Calculated properties

We ran revPBE on Ga3Pr3Ge2O10S3 (space group P-62c, no. 190) and found that its ΔH_f is -2.0 eV/atom.
When D88 Zr5Si3 is calculated with vdW-DF2, the ΔH_f is -0.6 eV/atom. As measured, it has a formation enthalpy of -147 kcal/mol (298 K).
When NaCl-type ThN is calculated with vdW-DF2, the ΔH_f is -1.6 eV/atom. Experiment gives ThN (Fm-3m) a formation enthalpy of -378.7 kJ/mol (cubic, 298 K).
When Pt2Nd (space group Fd-3m, no. 227) is calculated with SCAN, the ΔH_f is -1.3 eV/atom. When Pt2Nd (Fd-3m) is measured, the formation enthalpy is -293.8 kJ/mol (powder, direct synthesis calorimetry).
We ran PBE on rutile NiF2 (space group P42/mnm) and found that its ΔH_f is -1.7 eV/atom. Experiment gives NiF2 (P42/mnm) a formation enthalpy of -2.277 eV/atom (298 K).
We ran revPBE on ordered chalcopyrite SnZnP2 and found that its ΔH_f is -0.2 eV/atom. Experiment gives it a formation enthalpy of -86.6 kJ/mol.
We ran r²SCANh on VAgRb2S4 (space group Fddd, no. 70) and found that its ΔH_f is -1.2 eV/atom.
We ran optB86b-vdW on Ba6Al4B14O33 (space group P-1, no. 2) and found that its ΔH_f is -2.9 eV/atom.
We ran SCAN on sillenite-type Bi12GeO20 and found that its ΔH_f is -1.2 eV/atom.
When alpha-CsCl is calculated with SCAN, the ΔH_f is -2.3 eV/atom. When it is measured, the formation enthalpy is -443.1 kJ/mol, or -2.296 eV/atom (298.15 K, evaluated thermochemical data).
We ran RPBE on green phase CuTm2BaO5 and found that its ΔH_f is -2.5 eV/atom.
When chalcopyrite CdGeAs2 is calculated with optB86b-vdW, the ΔH_f is -0.1 eV/atom. Experimentally, CdGeAs2 (I-42d) has a formation enthalpy of -64.8 kJ/mol.
We ran vdW-DF2 on paraelectric SbSI (space group Pnma, no. 62) and found that its ΔH_f is -0.3 eV/atom. When SbSI (phase not stated) is measured, the formation enthalpy is -25.4 kcal/mol, or -0.367 eV/atom (vapour pressure measurement).
We ran rev-vdW-DF2 on C14 TiCr2 (space group P63/mmc) and found that its ΔH_f is -0.1 eV/atom.
We ran PBEsol on C14 ScMn2 (space group P63/mmc) and found that its ΔH_f is -0.1 eV/atom.
When KClO4 (space group Pnma) is calculated with RPBE, the ΔH_f is -0.5 eV/atom. Measurements on KClO4 (Pnma) find a formation enthalpy of -433.46 kJ/mol (298 K).
We ran r²SCAN+rVV10 on GdN (space group Fm-3m, no. 225) and found that its ΔH_f is -1.9 eV/atom. Measurements on GdN (Fm-3m) find a formation enthalpy of -331 kJ/mol (rock salt).
When rutile OsO2 (structure from r2SCAN relaxation) is calculated with RPA, the ΔH_f is -0.9 eV/atom. Experimentally, it has a formation enthalpy of -295 kJ/mol (tetragonal, 298 K).
We ran SCAN on CsCl-type CdTm and found that its ΔH_f is -0.4 eV/atom.
When Cu2CoSnS4 (space group I-42m) is calculated with LAK, the ΔH_f is -0.5 eV/atom.
When EuBa2SbO6 (space group Fm-3m, no. 225) is calculated with r²SCAN+D3, the ΔH_f is -2.8 eV/atom.
When monoclinic VAg3O4 is calculated with r2SCAN, the ΔH_f is -1.3 eV/atom.
When rutile CoF2 is calculated with r²SCAN0, the ΔH_f is -2.9 eV/atom. Experimentally, it has a formation enthalpy of -159 kcal/mol (single crystal, 298 K).
When rhombohedral Bi2Te3 is calculated with vdW-DF2, the ΔH_f is -0.2 eV/atom. In the lab, Bi2Te3 (R-3m) shows a formation enthalpy of -18.75 kcal/mol (298 K, thermochemical measurement).
When perovskite BaZrS3 (space group Pnma) is calculated with r²SCAN+rVV10, the ΔH_f is -2.2 eV/atom.
We ran HSEsol on rock-salt LaS (space group Fm-3m) and found that its ΔH_f is -2.4 eV/atom. As measured, LaS (Fm-3m) has a formation enthalpy of -456 kJ/mol (298 K).
When kieserite-type FeSO4·H2O is calculated with r²SCAN+rVV10, the ΔH_f is -1.4 eV/atom. Measurements on it find a formation enthalpy of -1243 kJ/mol for FeH2SO5 (298.15 K, compiled experimental value).
When ZrSnS3 (space group Pnma) is calculated with optB88-vdW, the ΔH_f is -1.3 eV/atom.
When Na2MnGe2Se6 (space group I4/mcm) is calculated with r²SCAN0, the ΔH_f is -0.9 eV/atom.
When rock-salt NaBr is calculated with r²SCAN-L, the ΔH_f is -1.7 eV/atom. As measured, it has a formation enthalpy of -361.02 kJ/mol, or -1.8709 eV/atom (298.15 K).
We ran rVV10 on Sn2ZnNa2S6 (space group Fdd2, no. 43) and found that its ΔH_f is -0.7 eV/atom.
We ran vdW-DF3-opt2 on sinoite (Si2ON2) and found that its ΔH_f is -1.7 eV/atom. In the lab, it shows a formation enthalpy of -925 kJ/mol (sinoite, 298.15 K).